PBEsol run on InAlFe3Si3 (space group P-1), ε_biax = -2% in the (001) plane finished: average in-plane normal stress (+ tensile, − compressive) = -7.513 GPa
HSE06 run on Pb4SbBr5 (space group C2/m) finished: electron effective mass m* = 0.22 m₀
SevenNet-0 (machine-learned potential) run on NbZr3Sb2As2 (space group P-6m2) finished: bulk elastic modulus = 96 GPa
HSE03 run on L10 PtFe (space group P4/mmm), pressure: 8 GPa finished: N(E) within ~0.2 eV of E_F = 0.389 states/eV per atom, spin polarisation near the Fermi level = -45.82 %, maximum local spin moment = 3.331 Bohr magnetons; vs observed: PtFe (P4/mmm): ordered moment 2.8 μB (for Fe, by neutron diffraction, on a bulk sample)
PBEsol run on ZnO (space group P3m1), +2.4% biaxial strain in the (0001) plane finished: atomic volume = 12.1 Å3/atom; vs observed: unstrained ZnO (P63mc): volume 11.80 Å³/atom (diffraction)
r2SCAN run on CuCa2PbSi2O8 (space group P-3m1) finished: N(E) within ~0.4 eV of E_F = 0.182 states/eV per atom, spin polarisation near the Fermi level = -100 %, maximum local spin moment = 0.733 Bohr magnetons
HSE06 run on VTa2O6 (space group P42/mnm), ε_biax = +1% in the (001) plane (remark: not the ground state) finished: absorption edge at α = 10 μm⁻¹ = 1.670 eV, power reflection coefficient at 589 nm = 26.03 %, n at 589 nm = 2.659, k at 589 nm = 0.995, n at 193 nm = 2.385, k at 193 nm = 1.171
HSE06+D3 run on MoSe2 (space group P-6m2), pressure: 1 GPa finished: electron effective mass m* = 0.52 m₀; vs observed: MoSe2 (P63/mmc): electron mass 0.8 m_e (monolayer)
r2SCAN+rVV10 run on In2AgAu2Co (space group R3m) finished: total magnetic moment per atom = 0.36 Bohr magnetons per atom
HSE06 run on CuAg2PO4 (space group P1), -1.6% uniaxial deformation along [001] finished: calculated direct gap E_g,dir = 2.135 eV, hole effective mass (harmonic mean over directions) = 2.460 m₀
PBEsol run on Au2AgSn4 (space group R-3m), at 1.5 GPa finished: calculated E_gap = 0.00 eV
LAK run on PbTlI3 (space group Cmcm) finished: formation energy = -1.01 eV atom⁻¹
LDA run on C4H8N10O8 (space group P-1), pressure: 6 GPa finished: atomic volume = 7.6 Å3/atom; vs observed: C4H8N10O8 (P-1) at ambient pressure: volume 9.79 Å³/atom (296 K, diffraction)
vdW-DF-cx run on CuCoSrGe2 (space group I-4m2), at the lattice parameters of SrPdCuGe2 finished: N(E) within ~0.2 eV of E_F = 0.801 states/eV per atom, spin polarisation near the Fermi level = -29.08 %, maximum local spin moment = 0.828 Bohr magnetons
r2SCAN run on Ga2LaAg3O6 (space group C2/m), +2% strain along [100], no Poisson relaxation finished: calculated E_gap = 1.36 eV
PBEsol run on rock-salt KCl (space group Fm-3m) (remark: without LO-TO splitting) finished: top zone-centre optical mode = 139 cm⁻¹; vs observed: highest zone-centre phonon 145.4 cm⁻¹